Simulation summary

Compound & Space group & System & experiment & Theory & Calculated electronic band gap [eV] \\
\hline
NaMoTl2F6 & Fm-3m & - & - & evGW@r2SCAN & 4.5 \\
SrCaLa4C2Sn2 & I4/mmm, No. 139 & - & - & vdW-DF-C09 & 0.0 \\
BaSc2Mg & Fm-3m, No. 225 & - & - & rev-vdW-DF2 & 0.0 \\
GeO2 & I-4, No. 82 & - & GeO2 (rutile, P42/mnm): band gap = 4.6 eV (single crystal, spectroscopic ellipsometry) & evGW@r2SCAN & 7.8 \\
Mn5Fe & P-62m, No. 189 & under +1.12% shear between [11-20] and [1-100] & - & DFT-LDA & 0.0 \\
LiMgVO4 & Cmcm, No. 63 & - & band gap = 3.43 eV (powder, UV-Vis diffuse reflectance) & r2SCAN meta-GGA & 3.7 \\
Ta2TiAl9 & Fmmm, No. 69 & - & - & HSE06 hybrid DFT & 0.0 \\
TlInBr3 & R3, No. 146 & - & - & GW (G₀W₀@r2SCAN) & 2.4 \\